| formula | space group | system | measured | functional | mean atomic volume [Å³/atom] |
|---|---|---|---|---|---|
| ZrGe5N8 | R-3m | - | - | PET-MAD-S 1.6+D3(BJ) (machine-learned potential) | 10.5 |
| TiTa | P21/m | - | - | DFT (r2SCAN) | 17.6 |
| rhombohedral Cd<sub>2</sub>Zn<sub>3</sub>S<sub>2</sub>Te<sub>3</sub> | #160 | P = 1.5 GPa | - | DFT (r2SCAN) | 26.5 |
| monoclinic GaNbO<sub>4</sub> | #12 | (001) plane strained biaxially by +0.75% | unstrained GaNbO4 (C2): volume 12.59 Å³/atom (diffraction) | DFT-PBEsol | 12.6 |
| monoclinic Mg<sub>2</sub>HfO<sub>4</sub> | #12 | (100) plane strained biaxially by -0.75% | - | DFT (r2SCAN) | 12.6 |
| rhombohedral Mg<sub>5</sub>SSe<sub>3</sub>Te | #160 | - | - | DFT (r2SCAN) | 26.9 |
| SrZrN2 | R-3m | - | - | DFT-PBEsol | 14.2 |
| hexagonal PbO | #186 | - | PbO (P4/nmm): volume 19.68 Å³/atom (77 K, diffraction) | r2SCAN+rVV10+SOC | 20.9 |
| monoclinic PbNb<sub>2</sub>O<sub>6</sub> | #12 | - | PbNb2O6 (R3m): volume 13.62 Å³/atom (diffraction) | DFT-PBEsol | 14.7 |
| K2InBiI5Br | P1 | - | - | DFT (r2SCAN) | 45.9 |
| rhombohedral Li<sub>4</sub>ZnN<sub>2</sub> | #166 | - | - | TM | 10.1 |
| tetragonal Cs<sub>4</sub>Sr<sub>4</sub>AsPBi<sub>2</sub> | #107 | - | - | DFT (r2SCAN) | 45.3 |
| Sc3AlN4 | Pm-3m | at 10 GPa | - | MACE-MPA-0 (machine-learned potential) | 10.4 |
| orthorhombic InTaO<sub>4</sub> | #30 | - | InTaO4 (P2/c): volume 11.98 Å³/atom (diffraction) | PET-MAD-S 1.6 (machine-learned potential) | 12.1 |
| trigonal Hf<sub>2</sub>Pt<sub>2</sub>Se<sub>7</sub>Te | #156 | P = 8 GPa | - | vdW-DF3-opt1 | 20.4 |
| trigonal In<sub>4</sub>NPAs<sub>2</sub> | #156 | (10-10) plane strained biaxially by +3% | - | DFT (r2SCAN) | 25.2 |
| Mg3BAsO3 | P63/mmc | - | - | DFT (r2SCAN) | 13.5 |
| hexagonal Ta<sub>3</sub>AlC<sub>2</sub> | #194 | +1.5% [1-100] uniaxial strain | unstrained Ta3AlC2 (P63/mmc): volume 13.32 Å³/atom (293 K, diffraction) | DFT-PBEsol | 13.1 |
| orthorhombic WRuCoCu | #47 | - | - | PET-OMat-S (machine-learned potential) | 13.0 |
| BaFe2C2 | I4/mmm | +3% biaxial strain in the (001) plane | - | DFT (LDA) | 13.8 |
| TbCu2Al3 intermetallic | P6/mmm | - | - | hybrid DFT (HSE06) | 16.7 |
| cubic SnGe | #216 | P = 0.5 GPa | - | PET-OMAD-S (machine-learned potential) | 28.2 |
| LiHSe | Cc | - | - | optB88-vdW | 18.2 |
| orthorhombic Y<sub>3</sub>Zn<sub>2</sub> | #65 | - | - | DFT (r2SCAN) | 25.7 |